DFT results

Crystal & Space group & Case & Functional & Remark & Result & observed \\
\hline
monoclinic BiSb3Se2Te4 & Cm & - & r2SCAN+D4 & doubtful: the gap is so narrow that the bands may be crossed or inverted & calculated E_gap 0.1 eV & - \\
rhombohedral bismuth telluride & R-3m & neutral vacant tellurium site (6-fold site), -2.25% biaxial (0001) strain, 35-atom supercell, Bi-rich conditions & PBE+D3(BJ) & - & E_f 1.5 eV & - \\
Sc3Al & - & (111) thin film, thickness ~10 Å, Ni replacing the outermost Sc atoms & GGA-PBE & - & calculated E_gap 0.0 eV & - \\
Al5As2Sb3 & I-4m2 & - & MACE-MPA-0 (machine-learned potential) & - & atomic volume 27 Å^3/atom & - \\
(11-20)-oriented rhombohedral dititanium nitride surface & R-3m & 7.5 Å thin film & GGA-PBEsol & - & density of states within about 0.2 eV of the Fermi energy 0.987 states/eV per atom & - \\
hexagonal Li2SrHfGe2 & P-62m & arsenic-for-germanium substitution (next to 6 Li), substituted fraction x = 1/12 & RPBE & doubtful: it includes the strain energy of another functional's geometry & energy of substitution -0.9 eV & - \\
(010)-oriented α-lead fluoride surface & Pnma & 5.8 Å thin film & LDA & - & conduction band minimum below the vacuum level 2.1 eV & - \\
Ag3CuSn2 & Immm & (010) surface, 6.3 Å film & r²SCAN & - & WF 4.3 eV & - \\
zinc silicate phase II & - & neutral vacant zinc site, 28-atom supercell, referenced to the pure elements & PET-OMat-S (machine-learned potential) & - & E_f 6.1 eV & - \\
sinoite (disilicon dinitride oxide) & - & neutral vacant oxygen site, 30-atom supercell, referenced to the pure elements & GGA-PBE & doubtful & E_f 5.5 eV & - \\
rhombohedral Sc2AlInO6 & R3 & - & GGA-PBEsol & - & formation energy from the elements -3.0 eV/atom & - \\
(100)-oriented orthorhombic TiNiGe2 surface & Pmn21 & 5.8 Å thin film & PET-OMat-S (machine-learned potential) & - & surface formation energy 1.1 J/m2 & - \\
(001)-oriented pyrite-type silicon diphosphide surface & Pa-3 & 8.5 Å thin film & MS2 & - & calculated E_gap 0.0 eV & bulk SiP2 (Pnma): optical gap = 2.06 eV (5.5 K, A-exciton photoluminescence) \\
(010)-oriented orthorhombic Ba2AlAs surface & Amm2 & 12.7 Å thin film & GGA-PBE & - & WF 2.8 eV & - \\
BiSbSeTe2 & - & neutral Sb vacancy in a sheet, 35-atom cell & GGA-PBE & - & WF 5.3 eV & - \\
trigonal ScGe2SbTe5 & P3m1 & zirconium-for-scandium substitution, substituted fraction x = 1/4 & PET-OMat-S (machine-learned potential) & doubtful: it includes the strain energy of another functional's geometry & energy of substitution 0.8 eV & - \\